Calculated properties

CdSnS2 (R3m) / PBE+D3(BJ) / a-axis lattice constant 4.063 angstrom / unit-cell edge length c 22.55 angstrom / mass per unit volume 4.562 g/cm³ / average nearest-neighbor distance ⟨d_NN⟩ 2.547 angstrom / d_min(Cd–first shell) 2.451 angstrom / longest Cd–neighbour distance in the first coordination sphere 2.451 angstrom
LaAgO2 (P63/mmc), at 5 GPa / PBE / a-axis lattice constant 3.764 angstrom / unit-cell edge length c 12.22 angstrom / mass per unit volume 6.174 g/cm³ / average nearest-neighbor distance ⟨d_NN⟩ 2.119 angstrom / d_min(La–first shell) 2.406 angstrom / longest La–neighbour distance in the first coordination sphere 2.406 angstrom
FeOsBi2I2 (P2/m), ε_biax = -1.5% in the (100) plane / PBEsol / a-axis lattice constant 5.893 angstrom / cell parameter along the b axis 3.738 angstrom / unit-cell edge length c 6.386 angstrom / mass per unit volume 10.87 g/cm³ / average nearest-neighbor distance ⟨d_NN⟩ 2.580 angstrom / d_min(Fe–first shell) 2.522 angstrom
Pt4GeSi3 (Pm), uniaxially strained by +0.8% along [010] / PBE / a-axis lattice constant 5.695 angstrom / cell parameter along the b axis 3.678 angstrom / unit-cell edge length c 6.030 angstrom / mass per unit volume 12.32 g/cm³ / average nearest-neighbor distance ⟨d_NN⟩ 2.445 angstrom / d_min(Pt–first shell) 2.416 angstrom
Cs3CuO (P6_3/mmc), uniaxially strained by +1% along [1-100] / PBEsol / a-axis lattice constant 7.830 angstrom / unit-cell edge length c 6.972 angstrom / mass per unit volume 4.326 g/cm³ / average nearest-neighbor distance ⟨d_NN⟩ 2.984 angstrom / d_min(Cu–first shell) 3.870 angstrom / longest Cu–neighbour distance in the first coordination sphere 4.221 angstrom
Sr3HfSn2O9 (Cmmm), at 2 GPa / LDA / a-axis lattice constant 5.683 angstrom / cell parameter along the b axis 17.05 angstrom / unit-cell edge length c 4.037 angstrom / mass per unit volume 6.984 g/cm³ / average nearest-neighbor distance ⟨d_NN⟩ 2.171 angstrom / mean distance d_avg of the 6 nearest atoms from the Sn site 2.010 angstrom
CsCl-type ZrRu / PBEsol / a-axis lattice constant 3.232 angstrom / mass per unit volume 9.460 g/cm³ / average nearest-neighbor distance ⟨d_NN⟩ 2.799 angstrom / d_min(Ru–first shell) 2.799 angstrom / longest Ru–neighbour distance in the first coordination sphere 2.799 angstrom [observed: a = 3.25 Å (diffraction)]
PbSO3 (P21/m), +1.5% biaxial strain in the (010) plane / PBEsol / a-axis lattice constant 4.542 angstrom / cell parameter along the b axis 5.263 angstrom / unit-cell edge length c 6.411 angstrom / mass per unit volume 6.474 g/cm³ / average nearest-neighbor distance ⟨d_NN⟩ 1.750 angstrom / d_min(O–first shell) 1.542 angstrom [observed: PbSO3 (P21/m): a = 4.505, b = 5.333, c = 6.405 Å (X-ray diffraction, on the paper's own axes); unstrained PbSO3 (scotlandite, monoclinic, P21/m): density = 6.4 g/cm³ (calculated from X-ray cell)]
InGaAs2 (R-3m), ε_biax = +1.6% in the (0001) plane / PBE / a-axis lattice constant 4.008 angstrom / unit-cell edge length c 18.91 angstrom / mass per unit volume 6.331 g/cm³ / average nearest-neighbor distance ⟨d_NN⟩ 2.762 angstrom / d_min(As–first shell) 2.722 angstrom / longest As–neighbour distance in the first coordination sphere 2.882 angstrom
Ni2PtCuAl2 (P-4m2), pressurized to 20 GPa / PBEsol / a-axis lattice constant 3.893 angstrom / unit-cell edge length c 5.292 angstrom / mass per unit volume 8.905 g/cm³ / average nearest-neighbor distance ⟨d_NN⟩ 2.312 angstrom / d_min(Pt–first shell) 2.397 angstrom / longest Pt–neighbour distance in the first coordination sphere 2.646 angstrom
Li3TiFe4O8 (P-1) / PBE+U / a-axis lattice constant 5.989 angstrom / cell parameter along the b axis 6.001 angstrom / unit-cell edge length c 6.007 angstrom
tetragonal SrZrO3 / PBE / a-axis lattice constant 5.815 angstrom / unit-cell edge length c 8.403 angstrom / mass per unit volume 5.303 g/cm³ / average nearest-neighbor distance ⟨d_NN⟩ 2.210 angstrom / d_min(Sr–first shell) 2.633 angstrom / longest Sr–neighbour distance in the first coordination sphere 2.908 angstrom [observed: a = 5.85, c = 8.295 Å (tetragonal, high-temperature form, above 900 C), density = 5.3 g/cm³ (tetragonal perovskite, 1173 K, theoretical density)]